Computed values

| formula | space group | lab value | theory | remark | result |
|---|---|---|---|---|---|
| LaPd2PtSi | #99 | - | r2SCAN | metallic, and in good metals electrons carry most of the heat | bulk over shear modulus 3.20; longitudinal sound speed 4.31 km/s; transverse sound speed 2.02 km/s; mean sound speed 2.28 km/s; Debye temperature 255 K; minimum lattice thermal conductivity 0.66 W/(m K) |
| La2IrGe3 | #191 | - | r2SCAN | - | electrons per atom (filled shells, Ge 4s) 1.3; band centre from the Fermi level (filled shells, Ge 4s) -8.99 eV; electrons per atom (filled shells, Ge 4p) 2.8; band centre from the Fermi level (filled shells, Ge 4p) -3.09 eV |
| CsH | Pm-3m | CsH (Fm-3m): volume = 32.40 Å³/atom (diffraction) | r2SCAN+rVV10 | - | volume 26.6 Å³/atom |
| CsLi2I3 | #115 | - | r2SCAN shifted to the HSE06 gap + SOC | - | onset of direct absorption at 1 per μm 4.96 eV; calculated onset above band gap 0.10 eV; onset of direct absorption at 10 per μm 5.69 eV; direct absorption at 589 nm 0.00 per μm; efficiency of an ideal solar cell 0.5 μm thick by direct absorption 0.0 % |
| orthorhombic neptunium | - | - | r2SCAN | - | interband ε2 (0.5 eV) 114; interband ε2 (0.75 eV) 90; interband ε2 (1 eV) 77; interband ε2 (1.25 eV) 66; interband ε2 (1.5 eV) 59; interband ε2 (2 eV) 42 |
| Ru2HfSb | #123 | - | r2SCAN | - | formation energy -0.48 eV/atom |
| CaMnSb3 | #57 | - | r2SCAN | - | mean Bader charge (Ca) 1.41 e; mean Bader charge (Mn) 0.61 e; mean Bader charge (Sb) -0.67 e |
| Lu2Ni12As7 | #174 | - | r2SCAN | - | formation energy -0.53 eV/atom |
| Ta6W | #12 | - | r2SCAN | - | interband ε2 (3 eV) 16; interband ε2 (5 eV) 15 |
| KNaMoO4 | #11 | - | r2SCAN | - | hole mass (along b) 2.4 m_e |
| Ba2YSe3 | #164 | - | r2SCAN+rVV10 | - | calculated band gap 0.00 eV |
| Tb2Ti3Si4 | #92 | - | r2SCAN | - | states at the Fermi level per eV per atom of its element (Tb 5d) 0.60; states at the Fermi level per eV per atom of its element (Ti 3d) 1.16; states at the Fermi level per eV per atom of its element (Si 3p) 0.11 |
| Rh4IrIn5 | #123 | - | r2SCAN | - | shear modulus 68.0 GPa; Young's modulus 181 GPa; Poisson ratio 0.33; density 11.9 g/cm³; hydrostatic bulk modulus 177 GPa; universal anisotropy index 0.98 |
| ScCoNiGa | #216 | - | r2SCAN | - | mean Bader basin volume (Sc) 9.7 Å³; mean Bader basin volume (Co) 14.5 Å³; mean Bader basin volume (Ni) 15.0 Å³; mean Bader basin volume (Ga) 14.8 Å³ |
| BiAuO2 | #11 | - | r2SCAN | - | calculated gap slope with log volume 3.20 eV; calculated least direct gap slope with log volume 3.89 eV |
| Hf2TaZn | #123 | - | r2SCAN | - | colour CIELAB (L*) 77; colour CIELAB (a*) -1; colour CIELAB (b*) 2; colour CIELAB (C*) 2 |
| LaY2ScSb4 | #10 | - | r2SCAN+rVV10 | - | nearest neighbours (Sc–Sb) 3.04 Å; nearest neighbours (Y–Sb) 3.05 Å; nearest neighbours (La–Sb) 3.16 Å |
| half-Heusler ZrPtPb | - | - | r2SCAN | - | bulk over shear modulus 2.29; longitudinal sound speed 4.18 km/s; transverse sound speed 2.20 km/s; mean sound speed 2.46 km/s; Debye temperature 259 K; minimum lattice thermal conductivity 0.60 W/(m K) |
| BaZnMoF7 | #14 | - | r2SCAN+U | - | electron mass (along b) 0.58 m_e; electron mass (at 2° from a) 0.59 m_e; electron mass (at 2° from the normal to the ab plane) 0.69 m_e |
| ordered Sn0.5Si0.5F3 | #225 | - | HSE06 | - | calculated least direct gap 6.40 eV; calculated band gap with spin-orbit coupling 6.06 eV; calculated least direct gap with spin-orbit coupling 6.34 eV |
| BaAg2RuF8 | #10 | - | r2SCAN | - | largest spin moment within a sphere 1.15 μB |
| SrAg2InSn | Imm2 | - | r2SCAN | - | elastic constant (C11) 87.7 GPa; elastic constant (C12) 23.3 GPa; elastic constant (C13) 45.0 GPa; elastic constant (C22) 82.6 GPa; elastic constant (C23) 47.9 GPa; elastic constant (C33) 86.9 GPa |
| MgZr6Bi2 | #189 | - | r2SCAN | - | states at the Fermi level per eV per atom of its element (Zr 4d) 0.82; states at the Fermi level per eV per atom of its element (Bi 6s) 0.003; states at the Fermi level per eV per atom of its element (Bi 6p) 0.063 |
| Pt7InSi2 | I4/mmm | - | r2SCAN | metallic, and in good metals electrons carry most of the heat | bulk over shear modulus 3.21; longitudinal sound speed 4.41 km/s; transverse sound speed 2.07 km/s; mean sound speed 2.33 km/s; Debye temperature 277 K; minimum lattice thermal conductivity 0.76 W/(m K) |
| K2Ag4Se3 | #12 | - | r2SCAN | - | formation energy -0.63 eV/atom |
| Cs3Ru2Cl9 | #194 | - | r2SCAN+rVV10 | - | electron density of states mass 15 m_e; effective density of conduction states at 300 K 1.4e+21 per cm³; distance to the next conduction band 0.00 eV; hole mass 12 m_e; hole density of states mass 12 m_e; effective density of valence states at 300 K 9.9e+20 per cm³ |
| HfTi6Bi | #38 | - | r2SCAN | - | nearest neighbours (Ti–Ti) 2.80 Å; nearest neighbours (Hf–Ti) 2.85 Å; nearest neighbours (Ti–Bi) 2.94 Å |
| Cs2CaPuI6 | #225 | - | r2SCAN+U | - | calculated band gap 1.00 eV |
| K4AuBrCl2 | #10 | - | r2SCAN+rVV10 shifted to the HSE06 gap | - | refractive index at 589 nm (nearly perpendicular to the ab plane) 1.80; refractive index at 589 nm (at 8° from a) 1.80; refractive index at 589 nm (along b) 1.84 |
| Pd3InSb2 | #11 | - | r2SCAN | - | electrons per atom (filled shells, Pd 4d) 9.3; band centre from the Fermi level (filled shells, Pd 4d) -3.42 eV; electrons per atom (filled shells, In 5s) 1.3; band centre from the Fermi level (filled shells, In 5s) -5.70 eV; electrons per atom (filled shells, In 5p) 1.9; band centre from the Fermi level (filled shells, In 5p) -3.58 eV |
| Sr2ZnBiSb | #36 | - | r2SCAN+rVV10 | - | electrons per atom (filled shells, Sb 5s) 1.8; band centre from the valence band top (filled shells, Sb 5s) -8.99 eV; electrons per atom (filled shells, Sb 5p) 4.8; band centre from the valence band top (filled shells, Sb 5p) -1.89 eV |
| Cs3PdCl5 | #127 | - | r2SCAN+rVV10 shifted to the HSE06 gap | - | refractive index at 589 nm (across c) 1.73; refractive index at 589 nm (along c) 1.80 |